Crystal & Symmetry & Case & Theory & Remark & Result & experimental value \\
\hline
orthorhombic boron sulfide (B₂S₃) & Cmc2₁ & +1% uniaxial strain along [100] & SevenNet-0 (machine-learned potential) & - & E_strained − E_unstrained 0.462 meV per atom; uniaxial stress (+ tensile, − compressive) 0.978 GPa & - \\
rhombohedral WMoO₆ & R3m & -1% uniaxial strain along [0001] & DFT-PBEsol & without LO-TO splitting & maximum zone-center phonon frequency (no LO-TO splitting) 1044 cm-1 & - \\
rhombohedral MoRu₄Co & R3 & +1.6% biaxial strain in the (0001) plane, other dimensions held & DFT-HSE06 & - & N(E) within ~0.2 eV of EF 0.912 states/eV per atom; E_strained − E_unstrained 15.42 meV per atom; average in-plane stress (tensile positive) 11.27 GPa & - \\
ZrAl3-type Pd₃In & - & -1% biaxial strain in the (100) plane & PET-MAD-S 1.6 (machine-learned potential) & without LO-TO splitting & maximum zone-center phonon frequency (no LO-TO splitting) 202 cm-1 & - \\
orthorhombic BeCd₂O₃ & Imm2 & - & DFT-r2SCAN & - & calculated electronic band gap 0.93 eV & - \\
monoclinic Ag₂PbTiS₂Se₂ & C2 & - & DFT-r2SCAN & - & V/N 24.8 Å³/atom & - \\
monoclinic GeTaSi₂C₃Sn & Cm & - & DFT-PBEsol & - & V/N 15.1 Å³/atom & - \\
In2Al3As4Sb & R3m & - & SevenNet-l3i5 (machine-learned potential) & without LO-TO splitting & maximum zone-center phonon frequency (no LO-TO splitting) 346 cm-1 & - \\
Cu3Sn & P63/mmc & +3% biaxial strain in the (11-20) plane & DFT-HSE06 & - & V/N 15.0 Å³/atom & unstrained Cu3Sn (Cmcm): volume = 14.29 Å³/atom (293 K, diffraction) \\
hexagonal NaTlSe₂ & P6̄m2 & - & PET-OMAD-S (machine-learned potential) & - & V/N 28.3 Å³/atom & - \\
rhombohedral SrBi₂O₄ & R3̄m & +3% uniaxial strain along [11-20] & GW (G0W0 from HSE06) & - & calculated electronic band gap 3.44 eV & - \\
orthorhombic In₂S₂Se & Imm2 & - & BEEF-vdW & doubtful: the gap is so narrow that the bands may be inverted & electron effective mass 0.17 mₑ & - \\
RhIn2 & P4/mmm & on the lattice of CoIn2 & DFT-r2SCAN & - & (ρλ)_ab 8.254 10⁻¹⁶ Ω m²; c-axis resistivity–mean free path product 19.31 10⁻¹⁶ Ω m² & - \\
rhombohedral Pd₂PtTe₃Se₃ & R3 & - & DFT-HSE06 & - & formation energy from the elements -0.39 eV/atom & - \\
orthorhombic LaYSc₂Sb₂ & Imma & - & BEEF-vdW & - & V/N 27.3 Å³/atom & - \\
hexagonal germanium diselenide (GeSe₂) & P6₃mc & -4.5% biaxial strain in the (0001) plane, other dimensions held & rVV10 & doubtful: it relaxed to a cell whose proportions differ from the given one's by over 8%; without LO-TO splitting & maximum zone-center phonon frequency (no LO-TO splitting) 262 cm-1 & - \\